First-principles data

crystal, space group, functional, remark, result, experiment
monoclinic ZrTiVO6, "P2_1/c, #14", r2SCAN+U, -, "maximum local magnetic moment 0.76 μB; magnetization 0.00 T; lowest energy among non-FM spin configurations, referenced to FM -0.8 meV per magnetic atom", -
monoclinic Ir2SiO7, "C2/c, #15", r²SCAN, -, "maximum local magnetic moment 0.30 μB; magnetization 0.00 T; absolute value of the spin polarization at E_F 0.00 %; lowest energy among non-FM spin configurations, referenced to FM -14 meV per magnetic atom", -
tetragonal CoTiO4, "I4_1md, #109", r2SCAN+U, -, "maximum local magnetic moment 0.85 μB; magnetization 0.20 T; lowest energy among non-FM spin configurations, referenced to FM 1 meV per magnetic atom", -
orthorhombic CoHf2O5, "Cmc2_1, #36", r2SCAN+U, the magnetic order is undecided, "maximum local magnetic moment 2.44 μB; magnetization 0.08 T; lowest energy among non-FM spin configurations, referenced to FM -52 meV per magnetic atom", -
MgTaN2, P63/mmc, r²SCAN, the magnetic order is undecided, "maximum local magnetic moment 0.25 μB; magnetization 0.20 T; absolute value of the spin polarization at E_F 61 %; lowest energy among non-FM spin configurations, referenced to FM 0.0 meV per magnetic atom", -
monoclinic Bi2IrVTe6, "Pm, #6", r2SCAN+rVV10, -, "maximum local magnetic moment 2.15 μB; magnetization 0.00 T; absolute value of the spin polarization at E_F 0.00 %; lowest energy among non-FM spin configurations, referenced to FM -23 meV per magnetic atom", -
monoclinic BeMnSiO4(OH), "P2_1/c, #14", r²SCAN, -, "maximum local magnetic moment 3.22 μB; magnetization 0.00 T; lowest energy among non-FM spin configurations, referenced to FM -17 meV per magnetic atom", -
BiCrO3, Ima2, r2SCAN+U, -, "maximum local magnetic moment 2.40 μB; magnetization 0.00 T; lowest energy among non-FM spin configurations, referenced to FM -27 meV per magnetic atom", "BiCrO3 (C2/c): saturation moment per atom = 0.01 μB (in a saturating field, approximate weak net moment of antiferromagnet, below 120 K); BiCrO3 (monoclinic distorted perovskite, C2/c): ordered moment = 2.55 μB (powder, for Cr, neutron diffraction)"
triclinic Fe16Al4Ge3O32, "P1, #1", HSE06, the magnetic order is undecided, "maximum local magnetic moment 3.92 μB; magnetization 1.26 T; lowest energy among non-FM spin configurations, referenced to FM -40 meV per magnetic atom", -
Y2MoFe3, P63/mmc, PBEsol, -, "maximum local magnetic moment 1.42 μB; magnetization 0.00 T; absolute value of the spin polarization at E_F 0.00 %; lowest energy among non-FM spin configurations, referenced to FM -20 meV per magnetic atom", -
orthorhombic Mg2Fe2Se5, "Pbcm, #57", r2SCAN+rVV10, -, "maximum local magnetic moment 3.06 μB; magnetization 0.00 T; absolute value of the spin polarization at E_F 0.00 %; lowest energy among non-FM spin configurations, referenced to FM -407 meV per magnetic atom", -
tetragonal MgMn4Ge3, "P4/nmm, #129", r²SCAN, the magnetic order is undecided, "maximum local magnetic moment 4.00 μB; magnetization 0.18 T; absolute value of the spin polarization at E_F 4 %; lowest energy among non-FM spin configurations, referenced to FM -55 meV per magnetic atom", -
rhombohedral Fe3CoGe4, "R3, #146", r²SCAN, -, "maximum local magnetic moment 2.11 μB; magnetization 0.00 T; absolute value of the spin polarization at E_F 0.00 %; lowest energy among non-FM spin configurations, referenced to FM -6 meV per magnetic atom", -
orthorhombic nickel orthovanadate, "Cmce, #64", r2SCAN+U, the magnetic order is undecided, "maximum local magnetic moment 1.68 μB; magnetization 0.17 T; lowest energy among non-FM spin configurations, referenced to FM 0.0 meV per magnetic atom", "ordered moment = 2.4 μB (single crystal, for Ni, 0.1 K, single-crystal neutron diffraction)"
orthorhombic VCrMn4Ge2C2, "Amm2, #38", r²SCAN, the magnetic order is undecided, "maximum local magnetic moment 2.70 μB; magnetization 1.28 T; absolute value of the spin polarization at E_F 35 %; lowest energy among non-FM spin configurations, referenced to FM 2 meV per magnetic atom", -
orthorhombic FeTe4, "Cmcm, #63", r2SCAN+rVV10, -, "maximum local magnetic moment 2.56 μB; magnetization 0.21 T; absolute value of the spin polarization at E_F 16 %; lowest energy among non-FM spin configurations, referenced to FM 6 meV per magnetic atom", -
tetragonal ferrous oxide, "P4_2/mmc, #131", r2SCAN+U, -, "maximum local magnetic moment 3.46 μB; magnetization 0.00 T; lowest energy among non-FM spin configurations, referenced to FM -122 meV per magnetic atom", "FeO (Fm-3m): ordered moment = 4.03 μB (for Fe, for the composition Fe₀.₉₉O, at 8 K, by neutron diffraction, on a powder)"
orthorhombic Fe4OTe5, "Pmc2_1, #26", r²SCAN, -, "maximum local magnetic moment 3.37 μB; magnetization 0.00 T; lowest energy among non-FM spin configurations, referenced to FM -390 meV per magnetic atom", -
trigonal TiWSn2, "P-3m1, #164", r²SCAN, -, maximum local magnetic moment 0.86 μB; magnetization 0.02 T; absolute value of the spin polarization at E_F 12 %, -
monoclinic CrMoO4, "C2/m, #12", r2SCAN+U, -, "maximum local magnetic moment 2.36 μB; magnetization 0.00 T; lowest energy among non-FM spin configurations, referenced to FM -26.3 meV per magnetic atom", -
trigonal Pt2Cr3Te4, "P3m1, #156", r²SCAN, the magnetic order is undecided, maximum local magnetic moment 3.30 μB; magnetization 0.21 T; absolute value of the spin polarization at E_F 89 %, -
trigonal Ti4Mn6AlGe, "P-3m1, #164", r²SCAN, the magnetic order is undecided, maximum local magnetic moment 2.69 μB; magnetization 0.00 T; absolute value of the spin polarization at E_F 0.00 %, -
tetragonal MgFe2ZnGe2, "P4/nmm, #129", r²SCAN, -, "maximum local magnetic moment 2.64 μB; magnetization 0.62 T; absolute value of the spin polarization at E_F 5 %; lowest energy among non-FM spin configurations, referenced to FM 19 meV per magnetic atom", -
MnGeO4, Pmn21, r2SCAN+U, -, "maximum local magnetic moment 2.55 μB; magnetization 0.00 T; lowest energy among non-FM spin configurations, referenced to FM -15 meV per magnetic atom", -
rhombohedral Cu3WO6, "R-3, #148", r2SCAN+U, -, "maximum local magnetic moment 0.64 μB; magnetization 0.00 T; lowest energy among non-FM spin configurations, referenced to FM -9 meV per magnetic atom", -
hexagonal La6NbNi, "P6_3/mmc, #194", r²SCAN, -, "maximum local magnetic moment 0.97 μB; magnetization 0.00 T; absolute value of the spin polarization at E_F 0.00 %; lowest energy among non-FM spin configurations, referenced to FM -7 meV per magnetic atom", -
orthorhombic RuV2O7, "Pnna, #52", r2SCAN+rVV10, -, "maximum local magnetic moment 0.98 μB; magnetization 0.00 T; absolute value of the spin polarization at E_F 0.00 %; lowest energy among non-FM spin configurations, referenced to FM -46 meV per magnetic atom", -
tetragonal FeCoIr2, "P4mm, #99", r²SCAN, -, "maximum local magnetic moment 3.08 μB; magnetization 0.00 T; absolute value of the spin polarization at E_F 0.00 %; lowest energy among non-FM spin configurations, referenced to FM -44.5 meV per magnetic atom", -
CoO, P42/mnm, r2SCAN+U, -, "maximum local magnetic moment 2.45 μB; magnetization 0.00 T; lowest energy among non-FM spin configurations, referenced to FM -54 meV per magnetic atom", "CoO (NaCl type, Fm-3m): ordered moment = 3.8 μB (for Co, extrapolated to 0 K)"
monoclinic NaPbNdIrO6, "P2_1, #4", r²SCAN, 4f moments left out, "maximum local magnetic moment 1.00 μB; magnetization 0.00 T; lowest energy among non-FM spin configurations, referenced to FM -109 meV per magnetic atom", -
triclinic Cr2Mo2Te5, "P-1, #2", r2SCAN+rVV10, the magnetic order is undecided, "maximum local magnetic moment 3.51 μB; magnetization 0.34 T; absolute value of the spin polarization at E_F 57 %; lowest energy among non-FM spin configurations, referenced to FM 0.0 meV per magnetic atom", -
Ta2Ni4Ir3Se, Cmmm, r2SCAN+rVV10, the magnetic order is undecided, "maximum local magnetic moment 0.06 μB; magnetization 0.02 T; absolute value of the spin polarization at E_F 2 %; lowest energy among non-FM spin configurations, referenced to FM 0.0 meV per magnetic atom", -